DFT results

Within PBEsol, Lu₄Sc₂RhO₁₂ [P1] is found to have a volume per atom of 12 Å³/atom.

RaSr₂Cd₆As₆ [P-31m] was studied in MS0, where its ΔH_f equals -0.6 eV/atom.

BeHg2ZnTe4 [P-4m2] was studied in r²SCAN, where its elastic stiffness constant C13 equals 38.29 GPa, its elastic stiffness constant C33 equals 66.86 GPa, its elastic stiffness constant C44 equals 26.63 GPa, its Poisson's ratio (Voigt–Reuss–Hill average) equals 0.311, its polycrystalline P-wave velocity equals 3.298 km s⁻¹ and its transverse elastic wave velocity in the polycrystal equals 1.726 km s⁻¹.

Within PET-OMat-S (machine-learned potential), LiTiIrSn [F-43m] is found to have a bulk modulus B of 142 GPa.

Within rev-vdW-DF2, phosphoric acid (H₃PO₄) [Cm] is found to have a volume per atom of 9 Å³/atom. In experiments on H3PO4 (P212121), the volume is 8.72 Å³/atom (295 K, diffraction).

Within PBEsol, Ca₂VRh₃ [R-3m] is found to have a volume per atom of 17 Å³/atom.

Within PBEsol, Sc₃ZnN [Cmcm] is found to have a ΔH_f of -1.0 eV/atom.

ScHSSe [Cmc21] (+1% biaxial strain in the (010) plane) was studied in rev-vdW-DF2, where its volume per atom equals 22 Å³/atom.